Computed values

[TM] rhombohedral titanium in No. 166, ε_[1-100] = +0.8%, uniaxial: calculated band gap = 0.0 eV [experiment: unstrained Ti (P63/mmc): band gap 0 eV (a metal, no gap)]
[hybrid DFT (HSE06)] alpha-divanadium pentoxide, +1.5% [001]/[010] shear strain (remark: doubtful: it relaxed to a cell whose proportions differ from the given one's by over 8%): calculated band gap = 3.7 eV [experiment: unstrained V2O5 (layered bulk V2O5, Pmmn): optical gap 2.35 eV (optical measurement from earlier literature)]
[evGW0@r²SCAN] trigonal ZrAs2O6F2 in No. 164, ε_[0001] = +2.4%, uniaxial: calculated band gap = 7.4 eV
[hybrid DFT (HSE06)] TaWMo4CuIr in Pmm2: calculated band gap = 0.0 eV
[evGW0@r²SCAN] orthorhombic ordered In0.6Al0.4P0.6Sb0.4 in No. 44: calculated band gap = 1.2 eV
[HSE12s] Hf2Zr2Se7Te in Cm, -1% uniaxial strain along [001]: calculated band gap = 0.3 eV
[r²SCAN0] trigonal ordered Si0.5Ge0.5C in No. 156, under 8 GPa: calculated band gap = 3.6 eV
[hybrid DFT (HSE06)] YZrN2 in P4/mmm: calculated band gap = 0.0 eV
[DD-PBE0] rhombohedral stannic sulfide in No. 166: calculated band gap = 2.1 eV [experiment: SnS2 (berndtite, P-3m1): band gap 2.1 eV]
[hybrid DFT (HSE06)] monoclinic BiScO3 in No. 9, under 5 GPa: calculated band gap = 3.7 eV
[r²SCAN+D3(BJ)] chlorothiazide form I (C7H6ClN3O4S2): calculated band gap = 3.7 eV
[DFT (r2SCAN)] hexagonal PbAuLa in No. 186, +1.5% [1-100]/[0001] shear strain: calculated band gap = 0.0 eV